Q: What does HSE06 hybrid DFT give for monoclinic SnGeO4 in P2_1/c?
A: The calculated smallest direct gap is 2.603 eV.

Q: What does HSE06@PBE give for the (10-10) surface plane of wurtzite AlN in P6_3mc (10.8 Å thick film)?
A: The calculated smallest direct gap is 4.036 eV.
Experiment gives bulk AlN (wurtzite, P63mc) a band gap of 6.2 eV (298 K).

Q: What does DFT-LDA give for the (100) surface of InGa2As3 in Imm2 (8.1 Å film)?
A: The calculated smallest direct gap is 1.075 eV.

Task: estimate the HSE06 hybrid DFT result for the (11-20) surface plane of rhombohedral InAlPAs in R3m (12.4 Å thick film).
Answer: calculated smallest direct gap 1.893 eV

Task: estimate the HSE06@PBE result for monoclinic Sb4S3Te3 in Cm.
Answer: calculated smallest direct gap 0.542 eV

Task: estimate the HSE06@PBE result for a 2D slab of monoclinic HfZr2Se6 in C2/m (2 monolayers).
Answer: calculated smallest direct gap 1.334 eV

Task: estimate the PBE0@PBE result for the (11-20) surface plane of rhombohedral MgZnO2 in R3m (9.8 Å thick film).
Answer: calculated smallest direct gap 4.388 eV
Experiment gives MgZnO2 (alloy, P63mc) a band gap of 4.5 eV (film).

Q: What does DFT (PBEsol) give for the (110) surface of K4PtNiH4 in P4/mmm (5.7 Å film)?
A: The calculated smallest direct gap is 0.418 eV.